DFT results

KAg2MoF6 (Fm-3m) by r2SCAN+U (remark: the magnetic order is undecided) => magnetic moment 0.30 Bohr magnetons per atom
LiAs2O3Cl (Cm) by HSE06 hybrid DFT => calculated minimum direct band gap 5.32 eV
CeB8 (R-3m) by DFT (PBE) => calculated density 5.10 g/cm^3, E_compound − E_competing phases 239 meV atom⁻¹, atomisation energy per atom 6.20 eV atom⁻¹, total density of states (TDOS) at EF 0.23 per eV per atom
CsK2Lu3O6 (P-3m1) by HSE06 hybrid DFT => magnetic moment 0.00 Bohr magnetons per atom
LiBe(SO4)F (P21/m) by HSE06 hybrid DFT => formation energy per atom -2.17 eV atom⁻¹
zircon-type LuVO4 by r2SCAN meta-GGA => G-modulus 58 GPa, modulus of elasticity in tension 154 GPa
Rb2C2O5 (P21) by r2SCAN meta-GGA => calculated density 3.22 g/cm^3, atomisation energy per atom 5.19 eV atom⁻¹
RbAlF4 (P-4) by DFT (PBE) => mean atomic volume 19.4 Å^3/atom [observed: RbAlF4 (P4/mbm): volume 13.84 Å³/atom (diffraction)]